Simulation summary

1. α-B in R-3m, S substituting for B (7-fold site), 8.33% S: PBEsol calculated max. energy gap near EF 0.571 eV, calculated highest occupied to lowest unoccupied eigenvalue gap 0.000 eV [measured: undoped B (β, R-3m): band gap 1.53 eV (direct)]
2. orthorhombic As6GaIn6P in Imm2, V_As^0 (site 1 of 6), 28-atom supercell: HSE06 calculated max. energy gap near EF 0.260 eV, calculated highest occupied to lowest unoccupied eigenvalue gap 0.000 eV
3. hexagonal Ba3C3IrN3 in P63/m, Pd_Ir, substitution level 1/4: rev-vdW-DF2 calculated max. energy gap near EF 0.247 eV, calculated highest occupied to lowest unoccupied eigenvalue gap 0.000 eV
4. rhombohedral Al2PSb in R3m, Bi_Sb (site 2 of 2), substitution level 1/8: HSE06 calculated max. energy gap near EF 0.900 eV, calculated highest occupied to lowest unoccupied eigenvalue gap 0.900 eV
5. orthorhombic AlLiO6Si2 in C222: LAK calculated max. energy gap near EF 5.390 eV, calculated highest occupied to lowest unoccupied eigenvalue gap 5.390 eV
6. orthorhombic Ge2O8TiZr in Cmm2, Pd_Ge (site 1 of 2), substitution level 1/4: HSE06 calculated max. energy gap near EF 2.556 eV, calculated highest occupied to lowest unoccupied eigenvalue gap 2.556 eV
7. trigonal cadmium zinc telluride CdZnTe2 in P3m1: r2SCAN+rVV10 calculated max. energy gap near EF 1.250 eV, calculated highest occupied to lowest unoccupied eigenvalue gap 1.250 eV
8. hexagonal delafossite CuO2Sc, Au_Sc, substitution level 1/8: HSE06 calculated max. energy gap near EF 1.548 eV, calculated highest occupied to lowest unoccupied eigenvalue gap 1.311 eV, total spin moment ms of the cell 2 μB, maximum local spin moment 0.884 μB [measured: undoped CuO2Sc (phase not stated): optical gap 3.3 eV]
9. monoclinic magnesium titanium niobium oxide MgTiNb2O8 in C2: HSE06 calculated max. energy gap near EF 4.129 eV, calculated highest occupied to lowest unoccupied eigenvalue gap 4.129 eV
10. monoclinic calcium gallium oxide CaGa4O7 in C2/c, Hg_Ga (site 2 of 2), substitution level 1/8: PBEsol calculated max. energy gap near EF 2.149 eV, calculated highest occupied to lowest unoccupied eigenvalue gap 0.244 eV
11. Al5PSb4 in Imm2, neutral Al vacancy (next to 2 P and 2 Sb), 70-atom cell: HSE06 calculated max. energy gap near EF 0.864 eV, calculated highest occupied to lowest unoccupied eigenvalue gap 0.000 eV
12. triclinic Ga8S4SeTe3 in P1, Te_i^0, 32-atom supercell: HSE06+D3(BJ) calculated max. energy gap near EF 1.060 eV, calculated highest occupied to lowest unoccupied eigenvalue gap 1.060 eV
13. alpha-trimagnesium dinitride, Be_Mg, substitution level 1/24: HSE06 calculated max. energy gap near EF 2.615 eV, calculated highest occupied to lowest unoccupied eigenvalue gap 2.615 eV [measured: undoped Mg3N2 (Ia-3): band gap 2.8 eV]
14. Li4Ca2MgSi2N6 in C2/m, As substituting for N (7-fold site), 5.56% As: LDA calculated max. energy gap near EF 2.663 eV, calculated highest occupied to lowest unoccupied eigenvalue gap 2.663 eV
15. Pb5S2Te3 in R-3m, Sb substituting for Pb (site 1 of 3), 1 in 20: r2SCAN-L calculated max. energy gap near EF 0.811 eV, calculated highest occupied to lowest unoccupied eigenvalue gap 0.000 eV
16. CaGe2O5 in P-1, Re substituting for Ca, 1 in 4: HSE06 calculated max. energy gap near EF 2.048 eV, calculated highest occupied to lowest unoccupied eigenvalue gap 0.446 eV, total spin moment ms of the cell 3 μB, maximum local spin moment 1.778 μB